DFT results

Crystal; Symmetry; Theory; Result; experiment
Mg3Ca4; R-3, rhombohedral; DFT-r2SCAN; "mass density 1.69 g/cm^3; decomposition energy (negative if stable) 36 meV/atom; cohesive energy of the solid 1.98 eV per atom; DOS at EF 0.91 per eV per atom"; -
NiBiO4; I4_1md, tetragonal; DFT-HSE06; volume per atom 11.6 Å³ per atom; -
PbPd4GeAs2; Imm2, orthorhombic; r2SCAN+rVV10; net magnetization 0.00 μ_B/atom; -
Ba4Ta2O9; P63/m; r2SCAN+rVV10; volume per atom 17.5 Å³ per atom; volume = 17.83 Å³/atom (diffraction)